Computed values

| Crystal | Symmetry | Case | experiment | Method | Remark | Result |
|---|---|---|---|---|---|---|
| In3Se | R-3m | S dopant on a Se site, 1 in 7 | - | HSE06 | - | density of electronic states g(E) within roughly 0.4 eV on either side of the Fermi level 0.333 states/eV per atom |
| Nb2Pd(101) surface | I4/mcm | 7.9 Å film | - | r2SCAN | - | density of electronic states g(E) within roughly 0.2 eV on either side of the Fermi level 1.010 states/eV per atom |
| Fe3Al | Fm-3m | Co dopant on a Fe site (next to 8 Fe), 1 in 24 | - | BEEF-vdW | doubtful: it includes the strain energy of another functional's geometry | substitution energy 0.10 eV |
| GaCuO2 | Cmcm | - | GaCuO2 (R-3m): volume = 11.32 Å³/atom (diffraction) | SevenNet-l3i5 (machine-learned potential) | - | volume per atom 11.4 Å3/atom |
| ZrAuIn | - | (10-10)-oriented slab, about 12 Å thick (on the ordered crystal's own axes) | - | PBEsol | - | theoretical band gap 0.00 eV |
| CaMg8Rh4 | C2/m | neutral Mg-site vacancy (next to 6 Mg and 4 Rh), 26-atom cell | - | r2SCAN | - | density of electronic states g(E) within roughly 0.4 eV on either side of the Fermi level 0.537 states/eV per atom |
| Ge13Si3 | R3m | Bi dopant on a Ge site (site 9 of 13), 1 in 39 | - | BEEF-vdW | - | theoretical widest gap in the density of states around EF 0.234 eV; theoretical HOMO-LUMO gap 0.000 eV |
| MgRuCoSi(110) surface | F-43m | 8.2 Å film | - | vdW-DF-cx | - | theoretical band gap 0.00 eV |
| TiSnPtS6 | R3 | freestanding sheet, 4 layers | - | HSEsol | doubtful: the cells may differ in a second way, such as a distortion that only some of them made, so their differences needn't come from the stated change | E_vac − E_CBM 5.43 eV |
| HgZn5S6 | P3m1 | Cl substituting for S (site 5 of 6), 1 in 24 | - | PBEsol | - | substitution energy 1.11 eV |
| Fe5Ga2Si | I4/mmm | Al dopant on a Si site, 1 in 4 | - | vdW-DF2 | - | density of electronic states g(E) within roughly 0.4 eV on either side of the Fermi level 0.838 states/eV per atom; DOS spin polarization near EF 14.32 %; total magnetization of the cell 8.874 μB; largest on-site spin moment 1.943 μB |
| Pt5PdCu6(001) surface | P2/m | 19.5 Å film | - | r2SCAN | - | density of electronic states g(E) within roughly 0.2 eV on either side of the Fermi level 0.837 states/eV per atom |
| Sc3InTi2Zn2N2 | Fmmm | - | - | LDA | - | theoretical band gap 0.00 eV |
| AlCl3 | R-3 | sheet, 4 layers | - | optB88-vdW | - | ionization energy 8.20 eV |
| Ga3AlN2P2 | Amm2 | Zn dopant on a Ga site (site 1 of 2), 1 in 18 | - | HSE06 | - | theoretical HOMO-LUMO gap 0.000 eV |
| Ir2Co4Ni | Imm2 | - | - | r2SCAN | - | theoretical band gap 0.00 eV |